DFT results

When Mg2FeF6 (P42/mnm) is calculated with r2SCAN+U, the volume is 11.3 Å³/atom.
We ran r2SCAN+rVV10 on ZnAs (Pbca) and found that its volume is 19.1 Å³/atom. When it is measured, the volume is 19.46 Å³/atom (100 K, diffraction).